Simulation summary

According to PET-MAD-S 1.6 (machine-learned potential), SnSiO4 [Cmmm] has an atomic volume of 9.9 Å³/atom.
According to PET-OMat-S (machine-learned potential), hexagonal tin monophosphide (SnP) [P6₃/mmc] (NiAs-type starting geometry) has an atomic volume of 22.3 Å³/atom.
At the PBE level, orthorhombic HfWO₅ [Pmn2₁] (uniaxial [100] strain of -1.2%) shows an E(ε) − E(0) of 1.649 meV per atom and a uniaxial stress (tension positive) of -2.874 GPa.
According to HSE06, Ba2ZrTiO6 [Fm-3m] has a calculated minimum direct band gap of 3.905 eV.
According to HSE06@PBE, rhombohedral ordered Ge₀.₂₅Si₀.₇₅ [R3m] ((0001) biaxial strain, ε = +1.5%) has a calculated band-gap energy of 0.98 eV.
According to MACE-MPA-0 (machine-learned potential), Ti3W9Al4 [C2] (+0.8% biaxial strain in the (001) plane) has an E(ε) − E(0) of 2.993 meV per atom and an average in-plane stress (σxx + σyy)/2 (tensile > 0) of 3.774 GPa.
According to PBEsol, SnZnSeTe [Pm] has an atomic volume of 28.0 Å³/atom.
At the r2SCAN level, hexagonal ZrScInC [P6̄m2] shows a cell length a of 3.362 Å, a lattice parameter c of 15.11 Å, a theoretical density of 5.908 g/cm³, an average distance from each atom to its closest neighbor of 2.519 Å, a d_min(Sc–first shell) of 2.337 Å and a longest Sc–neighbour distance in the first coordination sphere of 2.337 Å.
At the MACE-MPA-0 (machine-learned potential) level, cubic ordered CuZnAs₀.₂₅P₀.₇₅ [P4̄3m] shows a formation enthalpy of -0.06 eV per atom.
According to r2SCAN+rVV10, orthorhombic tantalum(V) oxide (Ta₂O₅) [Pmm2] ((001) biaxial strain, ε = -2%) has a calculated band-gap energy of 2.57 eV. Experimentally, unstrained Ta2O5 (phase not stated) has a band gap of 4.1 eV (approximate value).
According to HSEsol, BaSrZr2O6 [P4/mmm] (remark: doubtful: it includes the strain energy of another functional's geometry) has an energy relative to the ordered Amm2 structure of 2.016 meV per atom.
At the PBEsol level, monoclinic ordered Hf₀.₇₅Ti₀.₂₅N [P2₁/m] ((100) biaxial strain, ε = +2.4%) shows a longest Ti–neighbour distance in the first coordination sphere of 2.322 Å and a strain along the (100) plane normal of -1.554 %.
At the HSE06 level, monoclinic La₄TeS₃O₄ [Cm] shows a calculated minimum direct band gap of 2.697 eV.
According to HSE06@PBE, monoclinic zirconium oxide has a calculated minimum direct band gap of 5.601 eV. Measurements on it find a smallest direct gap of 5.3 eV (monoclinic, electron energy loss spectroscopy).
At the PBE level, SrTi2ZrO6 [P4/mmm] shows a cell length a of 3.909 Å, a lattice parameter c of 7.727 Å, a theoretical density of 5.212 g/cm³, an average distance from each atom to its closest neighbor of 2.083 Å, a d_min(Sr–first shell) of 2.764 Å and a longest Sr–neighbour distance in the first coordination sphere of 2.895 Å.
At the r2SCAN level, β-disodium disulfide [P6₃/mmc] (external pressure of 4 GPa) (remark: doubtful) shows a hole conductivity effective mass (directional harmonic mean) of 0.949 m0.